First-principles data

## MnFeCo6Ga4 in I4/mmm
BEEF-vdW results
density of states N(E) averaged over approximately EF ± 0.4 eV: 0.510 states/eV per atom
electron spin polarization in an energy window around EF: 19.39 %
largest on-site spin moment: 2.979 μ_B

## MnNbO3 in R-3c
PET-OMat-S (machine-learned potential) results
remark: without LO-TO splitting
highest phonon wavenumber at q = 0 (without LO–TO splitting): 614 cm-1

## MnC2N2S2 in C2/m, #12, magnetic configuration: parallel
LDA+U results
total magnetic moment per atom: 0.71 Bohr magnetons per atom

## Ti3HfC3 in Cmcm
PBEsol results
formation enthalpy: -0.83 eV atom⁻¹

## Nb3Al4 in Immm, #71
PBEsol results
cell volume per atom: 16.3 Å³ per atom

## Mg2AuInS4 in I-42m, #121
PBE0-1/3 results
calculated smallest valence-to-conduction band gap at the same k-point: 3.434 eV

## Ta2OsIr2NiZn2 in C2, #5
BEEF-vdW results
remark: doubtful: it includes the strain energy of another functional's geometry
formation enthalpy: -0.34 eV atom⁻¹

## Pt2PdFe9 in P4/mmm, #123, -1% uniaxial strain parallel to [001]
TM results
total magnetic moment per atom: 2.11 Bohr magnetons per atom

## W2Mo4AlGa in P-1, Pmmm order
PBEsol results
density of states N(E) averaged over approximately EF ± 0.4 eV: 0.433 states/eV per atom

## A15 niobium-tin
OFR2 results
cell volume per atom: 18.3 Å³ per atom
experiment: volume 18.64 Å³/atom (diffraction)

## Al7PAs4Sb2 in R3m, #160
PET-MAD-S 1.6 (machine-learned potential) results
lowest optical phonon frequency at Γ (imaginary shown as negative): 37.60 cm-1

## Sn5CdTe6 in C2/m, #12, +3% strain along [010], no Poisson relaxation
HSE06 results
calculated VBM–CBM gap: 0.00 eV

## MgBe4SSe4 in R3m
PBEsol results
cell volume per atom: 18.0 Å³ per atom

## orpiment (arsenic trisulfide), -3.6% strain along [001], no Poisson relaxation
GW (G₀W₀@HSE06) results
calculated smallest valence-to-conduction band gap at the same k-point: 3.164 eV
experiment: unstrained As2S3 (phase not stated): smallest direct gap 2.9 eV (single crystal, optical absorption and reflectivity)

## pyrite-type platinum pernitride, (001) in-plane biaxial strain of -0.8%
TASK results
remark: doubtful
me*: 0.63 m_0

## Te3As4 in R-3m
PET-MAD-S 1.6 (machine-learned potential) results
remark: doubtful: it includes the strain energy of another functional's geometry
formation enthalpy: 0.06 eV atom⁻¹

## BaCaPt in P4/nmm
PBEsol results
C44: 11.51 GPa
Poisson's ratio νH in the Hill approximation: 0.339
longitudinal wave velocity of the polycrystalline aggregate: 2.856 km s⁻¹
polycrystalline shear wave velocity: 1.409 km s⁻¹
Debye temperature from elastic wave velocities: 151.8 K

## Al5P4As in R-3m
r2SCAN results
unit-cell edge length a: 3.589 angstrom
c-axis lattice parameter: 44.37 angstrom
calculated density: 3.359 g cm⁻³
mean NN distance: 2.519 angstrom

## C5H11NO2 in P2_1/c, #14, under 2 GPa
r²SCAN+D3(BJ) results
lowest optical phonon frequency at Γ (imaginary shown as negative): 47.13 cm-1

## YSc4GaN6 in P3m1, #156, cell parameters taken from YSc4InN6
r2SCAN results
calculated VBM–CBM gap: 0.73 eV

## Ti2Pd5Cu in I4/mmm
GAM results
calculated VBM–CBM gap: 0.00 eV

## NbRuAl in Amm2, #38
PET-MAD-S 1.6 (machine-learned potential) results
remark: without LO-TO splitting
highest phonon wavenumber at q = 0 (without LO–TO splitting): 504 cm-1

## C7H8Cl2O4 in C2
HSE06+D3 results
me*: 4.76 m_0

## ordered Hf0.25Zr0.5Ti0.25S2 in C222, #21
HSE06 results
calculated smallest valence-to-conduction band gap at the same k-point: 0.659 eV